DFT results

CdNaCsS2 (space group I-4m2), (1 0 5) slab by DFT (r2SCAN) → surface energy σ 0.32 J/m^2
Rb2AgIn7 (space group P-4m2) by DFT (r2SCAN) → formation energy -0.18 eV atom⁻¹
magnesium pyrovanadate (Mg2V2O7) (space group C2/m) by hybrid DFT (HSE06) → computed band gap E_g 4.16 eV
RhCaSr2 (space group Cmcm) by DFT (r2SCAN) → shear modulus G 12 GPa, Young's modulus of elasticity 30 GPa
Ga2Mn (space group P4/mmm), (1 0 0) slab by RPBE → DFT-RPBE adsorption energy E_ads of H -0.27 eV
V8MgCa7O16 (space group C2/m) by hybrid DFT (HSE06) → magnetic moment per atom 0.00 Bohr magnetons per atom
Ti4SnO10 (space group P-1) by hybrid DFT (HSE06) → computed band gap E_g 3.45 eV
PbCaTe2 (space group R-3m) by an optimally tuned hybrid with spin-orbit coupling → computed band gap E_g 1.25 eV
Ti6O2N (space group P-31m), (11-21) surface by DFT (r2SCAN) → WF 4.03 eV
MgGa2GeN4 (space group Pmn21) by DFT (r2SCAN) → volumetric mass density 5.26 g/cm^3, E_hull (compound itself excluded from the hull) 4 meV per atom, cohesive energy 4.49 eV atom⁻¹
ThCu2K2S4 (space group C2/m) by hybrid DFT (HSE06) → computed minimum direct band gap 1.95 eV; vs measured: optical gap = 2.17 eV (at an unstated temperature, by optical spectroscopy)
CoY2Ge4 (space group Amm2), (0 1 5) slab, no spin by DFT (r2SCAN) → surface energy σ 1.17 J/m^2
GaBiO3 (space group Pcca) by an optimally tuned hybrid (PBE-based) → tuned short-range Fock exchange fraction α 22.8 %, spread of the Wannier function used for tuning 1.00 Å²
AgIn3Sb2Te2 (space group Fmm2) by HSE06+D3 → magnetic moment per atom 0.00 Bohr magnetons per atom
xenotime-type scandium arsenate, (1 0 0) slab by DFT (r2SCAN) → depth of the conduction band minimum below the vacuum level in semilocal DFT 3.68 eV, ionization energy (IE) calculated with a semilocal XC functional 8.39 eV
Ca2PF (space group R-3m) by DFT (r2SCAN) → formation energy -2.22 eV atom⁻¹
SrCu (space group P63/mmc) by rev-vdW-DF2 → formation energy -0.13 eV atom⁻¹
Mg2Sc2Y (space group Cmcm), (0 4 1) slab by DFT (r2SCAN) → surface energy σ 1.06 J/m^2
Fe9Lu2Er (space group R-3m) by DFT (r2SCAN) → volumetric mass density 9.33 g/cm^3, E_hull (compound itself excluded from the hull) 19 meV per atom, density of states at the Fermi energy 0.53 per eV per atom
IrMnCa2O6 (space group P2_1/c) by DFT (r2SCAN) → formation energy -2.23 eV atom⁻¹
PbCaI4 (space group C2/m) by HSE06+D3 → atomic volume 39.3 Å3/atom
brownmillerite In2Sr2O5 (space group Ima2) by derived from a search for surface states (r2SCAN) (remark: may differ on a face or cut of like energy) → surface band gap as a percentage of the bulk gap at the semi-local level 99 %
ReCr7N16 (space group P-6m2) by DFT (r2SCAN) → computed band gap E_g 0.00 eV
Sc5Sb4Se (space group R-3m) by DFT (r2SCAN) → average surface energy of the equilibrium crystal shape 0.53 J/m^2, fraction of the Wulff shape covered by the predominant {hkl} family 100 %, flatness of the crystal's equilibrium form 1, elongation of the Wulff polyhedron 1, Wulff crystal sphericity 0.81, ΔE_f (5 nm particle) -1.134 eV atom⁻¹
Mn3FeSi4 (space group R3), (01-12) surface by DFT (r2SCAN) → surface energy σ 1.86 J/m^2
V2AgO6 (space group P-1) by hybrid DFT (HSE06) → atomic volume 14.0 Å3/atom
Al2LaGe2 (space group P-3m1) by r2SCAN+rVV10 → bulk modulus K 75 GPa
Mg2Rb3Br7 (space group I4/mmm) by r2SCAN+rVV10 → atomic volume 31.8 Å3/atom
Sr2MgTeO6 (space group C2/m), (110) surface by HSE06, as a correction to r2SCAN+rVV10 (remark: about 2.4 eV more on a face of like energy) → HSE06 ionisation potential (IP) for the lowest-energy facet 5.33 eV, HSE06 electron affinity 0.31 eV
RuTi7Si8O28 (space group P1) by r2SCAN+U → volumetric mass density 3.78 g/cm^3, E_hull (compound itself excluded from the hull) 101 meV per atom
InY3O6 (space group R-3) by r2SCAN+rVV10 → formation energy -3.41 eV atom⁻¹
Hg2As3Br (space group C2/c) by DFT (r2SCAN) → magnetic moment per atom 0.00 Bohr magnetons per atom